Simulation summary

ordered SrZr₀.₅Ti₀.₅O₃ (space group P4/mmm, no. 123) | rigid-ion Morse (force field) | V/N: 13.2 A^3/atom
K₄CdP₂ (space group R-3m, no. 166), +3% uniaxial strain along [0001], other dimensions held | MACE-MPA-0 (machine-learned potential) | E_strain: 4.031 meV/atom | stress along the uniaxial loading direction (positive for tension): 1.143 GPa
aluminum antimonide (AlSb) (space group Cmcm, no. 63) | PET-OMAD-S (machine-learned potential) | heat of formation: 0.04 eV atom⁻¹; vs measured: AlSb (F-43m): formation enthalpy = -50.4 kJ/mol, or -0.261 eV/atom (298 K)
Hg₆S₅Se (space group P-4m2, no. 115) | PBE+D3(BJ) (remark: doubtful) | polycrystalline shear modulus in the Voigt-Reuss-Hill approximation: 12.12 GPa | Young's modulus E in the Hill approximation: 33.88 GPa | elastic modulus C11: 77.56 GPa | elastic modulus C12: 37.02 GPa | elastic modulus C13: 50.60 GPa | elastic modulus C33: 62.82 GPa
Ru2IrNiSi8 (space group P2/m), +0.5% biaxial strain in the (001) plane | r²SCAN | longest Si bond length in the first coordination shell: 2.957 Å | ε⊥ (normal to the (001) plane): -0.669 %
fluorite calcium fluoride | GGA-PBEsol | heat of formation: -3.94 eV atom⁻¹; vs measured: formation enthalpy = -1228 kJ/mol (fluorite, 298.15 K)
Si (space group Pm-3m) | r2SCAN+D3(BJ) | DOS near EF (about ±0.2 eV): 0.398 states/eV per atom | average Fermi velocity: 13.83 10⁵ m/s
Al₆N₅P (space group P3m1, no. 156) | PET-MAD-S 1.6 (machine-learned potential) (remark: without LO-TO splitting) | maximum zone-center phonon frequency (no LO-TO splitting): 829 cm-1
6H-zinc sulphide, started as P63mc | r²SCAN | V/N: 19.6 A^3/atom; vs measured: ZnS (8-layer polytype, P63mc): volume = 19.71 Å³/atom (diffraction)
rock-salt cesium chloride, +1% uniaxial strain along [111], other dimensions held | GGA-PBE | E_strain: 0.273 meV/atom | stress along the uniaxial loading direction (positive for tension): 0.196 GPa
GaSb₃N₄ (space group P-43m, no. 215) | AM05 | V/N: 16.4 A^3/atom
GeCO₄ (space group P4/nbm, no. 125), on the lattice of SnCO4 | GGA-PBE | average nearest-neighbor distance ⟨dNN⟩: 1.546 Å | mean bond length between the Ge site and its 8 nearest neighbours: 2.242 Å
DyBi2O4Br (space group P4/mmm) | rSCAN | net magnetization: 0.62 Bohr magnetons per atom
AlSc₂Ga₃N₆ (space group P3m1, no. 156), +2% uniaxial strain along [0001] | HSEsol | theoretical lowest direct bandgap: 2.882 eV
ordered ZnTe₀.₂₅Se₀.₇₅ (space group P-43m, no. 215) | Stillinger-Weber (force field) | V/N: 24.3 A^3/atom
Sn₂PbSi (space group P3m1, no. 156) | PET-OMAD-S (machine-learned potential) | lowest Γ-point phonon frequency excluding acoustic modes (imaginary reported as negative): 21.59 cm-1
WVSi2 (space group Pmm2) | GGA-PBE | V/N: 14.1 A^3/atom
Fe₉CoPd₂ (space group P4/mmm, no. 123), +0.75% biaxial strain in the (001) plane | PET-OMat-S (machine-learned potential) | E_strain: 0.389 meV/atom | avg. in-plane stress (+ = tension): 0.664 GPa
half-Heusler yttrium platinum antimonide | GGA-PBEsol (remark: without LO-TO splitting) | maximum zone-center phonon frequency (no LO-TO splitting): 186 cm-1
spinel CuV₂S₄, -1% biaxial strain in the (110) plane | MACE-MPA-0 (machine-learned potential) | E_strain: 1.440 meV/atom | avg. in-plane stress (+ = tension): -1.350 GPa
CrNiO2 (space group P3m1) | AM05 | DOS near EF (about ±0.4 eV): 0.775 states/eV per atom | spin polarization around the Fermi energy: -44.27 % | largest atomic spin magnetic moment: 3.115 μB
Ga₄Al₄N₇P (space group Cm, no. 8), -2.4% biaxial strain in the (010) plane | GGA-PBEsol | lattice parameter a: 21.24 Å | lattice constant b: 3.283 Å | c lattice constant: 5.468 Å | mass density: 4.646 g/cm³ | average nearest-neighbor distance ⟨dNN⟩: 1.906 Å | shortest Ga–neighbor distance in the first coordination shell: 1.935 Å
Cu₆Ir₃Pt (space group P-6m2, no. 187), +2.4% biaxial strain in the (0001) plane, other dimensions held | GGA-PBEsol (remark: doubtful) | E_strain: 24.75 meV/atom
W3MoS8 (space group Imm2), -2% uniaxial strain along [100] | MACE-MPA-0+D3(BJ) (machine-learned potential) | E_strain: 6.027 meV/atom | stress along the uniaxial loading direction (positive for tension): -5.478 GPa
W₂SeO₉ (space group P4/mmm, no. 123), on the lattice of W2MoO9 | DFT-LDA (remark: doubtful: the average over energy may be far from the value at the Fermi level itself, and can even change the other way) | DOS near EF (about ±0.4 eV): 0.368 states/eV per atom
Mn₂CoNi (space group P4/mmm, no. 123) | PET-OMat-S (machine-learned potential) | heat of formation: -0.07 eV atom⁻¹
Co₃Ag (space group Imm2, no. 44), +4.5% shear strain between [001] and [010] | WC | net magnetization: 1.24 Bohr magnetons per atom
MoSeTe, two-dimensional (2D) nanosheet, +3% uniaxial strain along a shortest lattice vector, other dimensions held | GGA-PBE | lowest Γ-point phonon frequency excluding acoustic modes (imaginary reported as negative): 131.6 cm-1
Sr₂TiSnO₆ (space group I4/m, no. 87) | GGA-PBEsol | V/N: 12.5 A^3/atom
Li₃MoBr₆ (space group Fm-3m, no. 225), at 15 GPa | WC | DOS near EF (about ±0.2 eV): 0.583 states/eV per atom
ordered Sc₀.₇₅Al₀.₂₅N (space group R-3m, no. 166) | GGA-PBE (remark: doubtful: the gap is so narrow that the bands may be inverted) | electron effective mass m*: 0.28 m0
HfTaSe4 (space group C2/m) | PBE+D3(BJ) | V/N: 22.4 A^3/atom